compound	symmetry	case	theory	remark	result	measured
As1 Fe2 Sb1	Amm2, orthorhombic	+3% biaxial strain in the (001) plane	DFT (PBE)	-	near-Fermi-level density of states (DOS, window half-width ≈ 0.4 eV) 1.009 states/eV per atom; spin polarization ratio near the Fermi energy -39.95 %; largest atomic spin magnetic moment 1.539 Bohr magnetons	-
Ag2 Mn1 S4 Sn1	I-42m, tetragonal	-2% biaxial strain in the (001) plane	DFT (PBEsol)	-	a-axis length 5.452 Å; c 11.98 Å; mass per unit volume 4.827 g/cm3; average nearest-neighbor distance ⟨dNN⟩ 2.398 Å; shortest Ag nearest-neighbour distance 2.491 Å; longest Ag bond length in the first coordination shell 2.491 Å	unstrained Ag2 Mn1 S4 Sn1 (agmantinite, orthorhombic, Pmn21): density = 4.574 g/cm³ (calculated from X-ray cell)
Ho1 Ir2 Sn2	I4/mmm, tetragonal	-	MACE-MPA-0 (machine-learned potential)	-	lowest zone-center optical phonon frequency (negative if imaginary) 64.17 cm-1	-
HfZr2N3	Cmcm	-3% biaxial strain in the (001) plane	DFT (PBEsol)	-	longest N bond length in the first coordination shell 2.296 Å; out-of-plane strain normal to (001) 1.252 %	-
In1 N4 Sc3	Pmmn, orthorhombic	-	DFT (PBEsol)	-	average volume per atom 13.5 Å^3/atom	-
Br3 Sb1	C2/m, monoclinic	-	PET-MAD-S 1.6+D3(BJ) (machine-learned potential)	-	average volume per atom 33.4 Å^3/atom	Br3 Sb1 (P212121): volume = 34.39 Å³/atom (diffraction)
Ta1 W3	Fm-3m, cubic	-	PET-OMat-S (machine-learned potential)	without LO-TO splitting	highest optical phonon frequency at Γ 195 cm-1	-
wurtzite GaN	P63mc	-1.2% uniaxial strain along [1-100]	HSE06@PBE	-	theoretical band gap 3.19 eV	unstrained GaN (P63mc): band gap = 3.4 eV (bulk)